Computed values

Compound  Symmetry  Case  measured  Theory  Remark  Result
Bi$_2$CdO$_6$  P-31m  at 7.5 GPa  Bi2CdO6 (P321) at ambient pressure: volume 13.93 Å³/atom (diffraction)  PBEsol  -  volume 13 Å³ per atom
CoPtF6  R-3  -  -  r2SCAN  -  largest spin moment on one atom 2.749 μB
Zn$_2$Ru$_2$LaC  P4/mmm  -  -  HSE12  -  computed band gap 0.0 eV
PbSiC2  Pmm2  -  -  LAK  -  density of states within about 0.2 eV of the Fermi level 0.297 states/eV per atom
Hg$_3$Ta  P-6m2  -  -  HSE06  -  computed band gap 0.0 eV
PbC$_2$O$_4$  C2/c  -  -  HSE06  -  computed smallest direct gap 4.263 eV
La$_5$BaSe$_8$  I-4  -  -  SevenNet-0 (machine-learned potential)  -  elastic constant C44 17.73 GPa; Poisson's ratio (Hill average) 0.344; longitudinal speed of sound in a polycrystal 3.763 km/s; transverse speed of sound in a polycrystal 1.833 km/s; elastic Debye temperature 202.0 K
InFeY  C2/m  at 8 GPa  -  PBEsol  -  lattice constant a 12.56 Å; lattice constant b 3.728 Å; lattice constant c 4.952 Å; density 7.640 g/cm³; mean distance to the nearest neighbour 2.471 Å; shortest distance from In to its first shell of neighbours 2.642 Å
CuLa  P6$_3$/mmc  -  -  r2SCAN  -  formation energy -0.1 eV per atom
HgS  P6$_3$/mmc  -  HgS (α (cinnabar), P3121): formation enthalpy -58.2 kJ/mol (298 K)  RPA@r²SCAN  doubtful: it includes the strain energy of another functional's geometry  formation energy -0.1 eV per atom
Sn$_4$CoPd$_2$  C2/m  -  -  r2SCAN  -  volume 20 Å³ per atom
CaGa2Se2Te2  Cccm  +3.6% biaxial strain in the (001) plane, other dimensions held  -  PBEsol  -  mean electron effective mass 0.35 electron masses
PdSe$_2$  Pa-3  -  PdSe2 (layered pentagonal, Pbca): band gap 0.5 eV (optical transmission and reflection)  TM  -  computed band gap 0.0 eV
Pd$_2$Se$_3$  Cmcm  -  -  TASK  -  median energy of the optical transitions 2.925 eV
Zn$_3$Cr  I4/mmm  spins alternating (001) planes  -  PBEsol  -  density of states within about 0.4 eV of the Fermi level 0.739 states/eV per atom; largest spin moment on one atom 2.722 μB; energy relative to the ferromagnetic start 139.5 meV per Cr atom
Al6NAs5  R3  -  -  r2SCAN  -  formation energy -0.7 eV per atom
Au$_3$Lu$_2$Y  P4/mmm  -  -  r2SCAN  -  lattice constant a 3.540 Å; lattice constant c 10.56 Å; density 12.92 g/cm³; mean distance to the nearest neighbour 3.042 Å
AgTa$_3$  Pm-3n  -  -  AM05  -  density of states within about 0.2 eV of the Fermi level 1.485 states/eV per atom
Al5Ga3N8  C222  -0.75% uniaxial strain along [100]  -  mBJ  -  computed smallest direct gap 3.673 eV
HfSn2SSe5  P3m1  -1.5% uniaxial strain along [1-100]  -  rev-vdW-DF2  -  hole mass (harmonic mean over directions) 0.467 m_e; energy relative to the unstrained cell 1.864 meV/atom; uniaxial stress, positive in tension -1.529 GPa
HfAu$_2$BaSe$_4$  I222  -  -  r2SCAN  -  bulk modulus 29 GPa
NbTaTe  P4mm  -  -  HSE06+D3(BJ)  -  computed band gap 0.0 eV
Ni$_5$Co$_2$Fe  Cmmm  -  -  PBEsol+DMFT  -  largest lasting moment of a d shell in the paramagnet 2.250 μB; largest instantaneous moment of a d shell 2.601 μB
AgTeO3  P21/m  -  -  r2SCAN  -  volume 14 Å³ per atom